First-principles data

crystal; space group; system; experimental value; method; remark; calculated min. direct gap [eV]
tetragonal lithium indate; -; +3% equibiaxial strain in (001), other strain components zero; -; WC; -; 2.239
silicon(IV) oxide (SiO2); Cmce, no. 64; +1% [010] uniaxial strain; unstrained SiO2 (P42/mnm): optical gap 8.75 eV (single crystal, 290 K, optical absorption threshold); HSE06@PBE; -; 7.181
Pb2HfSnO6; Pmm2, no. 25; -; -; hybrid DFT (HSE06); -; 3.979
Sn5S3Se7; Cm, no. 8; -; -; r2SCAN+rVV10; -; 1.060
Zn2HfSnO6; R3; -1% biaxial strain in the (0001) plane; -; HSE06@PBE; -; 4.625
cubic rubidium hexabromostannate(IV); -; with the lattice vectors of Rb2SnCl6; -; HSE06@PBE; -; 1.927
GaAl2As3; I-4m2, no. 119; -; -; DFT (LDA); -; 0.898
Sn2GeSiN4; Pmc21, no. 26; -; -; revTPSS; -; 1.161
WMoO4; P-6m2, no. 187; +0.5% [1-100] uniaxial strain; -; PBE+D3(BJ); -; 1.226
vacancy-ordered double perovskite potassium chlorostannate; Fm-3m, no. 225; -; -; DFT-PBEsol; -; 2.357
InGa4AlP6; R3, no. 146; -; -; HSE06@PBE; -; 2.087
AuCu3OS; R3m, no. 160; -; -; DFT-PBE; doubtful; 1.146
In2GaAl3N6; Cm, no. 8; -; -; PBE0@PBE; -; 3.350
W4Se7Te; P3m1; -; -; PBE0@PBE; -; 2.459
BiSb5Te9; Cm, no. 8; -1.2% (001) biaxial strain; -; PBE+D3(BJ); doubtful: the gap is so narrow that the bands may be crossed or inverted; 0.025
WMo3S8; Pmm2, no. 25; -0.75% (010) biaxial strain; -; HSE06@PBE; -; 1.944